{"formula": "Ge2VPS5", "sg": "P3m1", "xc": "rVV10", "D_calc [g/cm3]": 3.662, "average nearest-neighbor distance [angstrom]": 2.491, "a [angstrom]": 3.670, "lattice parameter c [angstrom]": 15.07, "average nearest-neighbor distance at the 6-coordinate P site [angstrom]": 2.621}
{"formula": "TlInSe2", "sg": "I4/mcm", "lab value": "density 7.18 g/cm³ (tetragonal, single crystal, 293 K), a = 8.075, c = 6.847 Å (diffraction)", "xc": "LDA", "D_calc [g/cm3]": 7.680, "average nearest-neighbor distance [angstrom]": 2.780, "a [angstrom]": 7.842, "lattice parameter c [angstrom]": 6.711, "average nearest-neighbor distance at the 4-coordinate In site [angstrom]": 2.595}
{"formula": "CdPb5S6", "sg": "Cmm2", "xc": "rev-vdW-DF2", "D_calc [g/cm3]": 7.079, "average nearest-neighbor distance [angstrom]": 2.802, "a [angstrom]": 7.288, "b-axis lattice constant [angstrom]": 21.63, "lattice parameter c [angstrom]": 3.990, "average nearest-neighbor distance at the 4-coordinate Pb site [angstrom]": 2.961}
{"formula": "GePtS2Se2", "sg": "P2/m", "xc": "rVV10", "D_calc [g/cm3]": 6.337, "average nearest-neighbor distance [angstrom]": 2.483, "a [angstrom]": 5.548, "b-axis lattice constant [angstrom]": 3.670, "lattice parameter c [angstrom]": 6.303, "lattice angle β of the conventional cell [deg]": 90.30}
{"formula": "Cd2SSe", "sg": "Amm2", "xc": "rVV10", "D_calc [g/cm3]": 5.749, "average nearest-neighbor distance [angstrom]": 2.718, "a [angstrom]": 3.943, "b-axis lattice constant [angstrom]": 3.876, "lattice parameter c [angstrom]": 12.70, "average nearest-neighbor distance at the 5-coordinate Cd site [angstrom]": 2.780}
{"formula": "Ni4Zn3Si3", "sg": "Pm", "xc": "GGA-PBEsol", "D_calc [g/cm3]": 6.817, "average nearest-neighbor distance [angstrom]": 2.342, "a [angstrom]": 4.915, "b-axis lattice constant [angstrom]": 3.828, "lattice parameter c [angstrom]": 6.670, "lattice angle β of the conventional cell [deg]": 90.06}
{"formula": "CdBe4Au3", "sg": "R3", "xc": "r²SCAN", "D_calc [g/cm3]": 11.53, "average nearest-neighbor distance [angstrom]": 2.452, "a [angstrom]": 6.594, "lattice parameter c [angstrom]": 8.482, "average nearest-neighbor distance at the 13-coordinate Cd site [angstrom]": 2.743}
{"formula": "ScInN2", "sg": "P-3m1", "xc": "GGA-PBE", "D_calc [g/cm3]": 6.350, "average nearest-neighbor distance [angstrom]": 2.297, "a [angstrom]": 3.268, "lattice parameter c [angstrom]": 15.93, "average nearest-neighbor distance at the 6-coordinate In site [angstrom]": 2.336}
{"formula": "Nd2CuO4", "sg": "Fmmm", "lab value": "Nd2CuO4 (tetragonal, I4/mmm): density 7.3 g/cm³", "xc": "GGA-PBEsol", "D_calc [g/cm3]": 7.928, "average nearest-neighbor distance [angstrom]": 2.062, "a [angstrom]": 5.244, "b-axis lattice constant [angstrom]": 5.253, "lattice parameter c [angstrom]": 12.65, "average nearest-neighbor distance at the 4-coordinate Cu site [angstrom]": 1.856}
{"formula": "GaPS2Se2", "sg": "P2/m", "xc": "PBE+D3(BJ)", "D_calc [g/cm3]": 4.647, "average nearest-neighbor distance [angstrom]": 2.390, "a [angstrom]": 5.723, "b-axis lattice constant [angstrom]": 3.343, "lattice parameter c [angstrom]": 6.037, "lattice angle β of the conventional cell [deg]": 93.29}
{"formula": "Co2SiO4", "sg": "Fd-3m", "case": "AFM, alternating (001) planes", "lab value": "Co2SiO4 (γ (spinel), Fd-3m): density 5.173 g/cm³ (296 K, X-ray diffraction)", "xc": "GGA-PBE", "D_calc [g/cm3]": 5.109, "average nearest-neighbor distance [angstrom]": 1.786}
{"formula": "Ca2In2O5", "sg": "I4/mmm", "xc": "GGA-PBEsol", "D_calc [g/cm3]": 4.854, "average nearest-neighbor distance [angstrom]": 2.202, "a [angstrom]": 5.880, "lattice parameter c [angstrom]": 7.715, "minimum In–neighbor distance d_min [angstrom]": 1.945}
{"formula": "CaCd2Zn5O8", "sg": "P3m1", "xc": "GGA-PBEsol", "D_calc [g/cm3]": 5.572, "average nearest-neighbor distance [angstrom]": 2.009, "a [angstrom]": 3.359, "lattice parameter c [angstrom]": 21.95, "average nearest-neighbor distance at the 4-coordinate Ca site [angstrom]": 2.159}
{"formula": "V2TaCrC4", "sg": "C2/m", "xc": "GGA-PBEsol", "D_calc [g/cm3]": 8.537, "average nearest-neighbor distance [angstrom]": 2.039, "a [angstrom]": 9.811, "b-axis lattice constant [angstrom]": 2.990, "lattice parameter c [angstrom]": 5.152, "lattice angle β of the conventional cell [deg]": 99.78}
{"formula": "NiAsSe", "sg": "Immm", "lab value": "NiAsSe (jolliffeite, Pa-3): density 7.1 g/cm³ (calculated from X-ray cell)", "xc": "GGA-PBEsol", "D_calc [g/cm3]": 6.662, "average nearest-neighbor distance [angstrom]": 2.352, "a [angstrom]": 3.347, "b-axis lattice constant [angstrom]": 7.136, "lattice parameter c [angstrom]": 8.875, "average nearest-neighbor distance at the 2-coordinate Se site [angstrom]": 2.295}
{"formula": "cubic SrTiO3", "sg": "Pm-3m", "case": "+1% biaxial strain in the (001) plane", "lab value": "unstrained SrTiO3 (Pm-3m): density 5.13 g/cm³ (specific gravity)", "xc": "GGA-PBE", "D_calc [g/cm3]": 4.909, "average nearest-neighbor distance [angstrom]": 2.138, "minimum distance from Sr to its nearest neighbors [angstrom]": 2.792, "largest Sr–ligand distance in the first coordination shell [angstrom]": 2.815, "strain along the (001) plane normal [%]": -0.604}